DFT results

formula; symmetry; case; functional; result; experiment
C15 NbCo2; -; -; GGA-PBE; V/N 12.6 Å³ per atom; volume = 12.95 Å³/atom (diffraction)
yttrium niobate (YNbO4); P-4m2; -; r2SCAN meta-GGA; wavenumber of the lowest-lying optical phonon at the Brillouin zone centre (negative if imaginary) -204.0 cm-1; -
ordered Zr0.25Ti0.75Si; Pmm2; -; r2SCAN+rVV10; electronic DOS in a window of about ±0.2 eV centered on the Fermi energy 0.427 states/eV per atom; -
HfSnS4; P-3m1; uniaxial [11-20] strain of -0.8%; r2SCAN+D3(BJ); "a-axis lattice constant 3.636 Å; c-axis length 11.83 Å; ρ_calc 5.242 g/cm^3; nearest-neighbor distance averaged over all atoms 2.545 Å; shortest S–neighbor distance in the first coordination shell 2.533 Å; maximum distance from S to its first-shell neighbors 2.567 Å"; -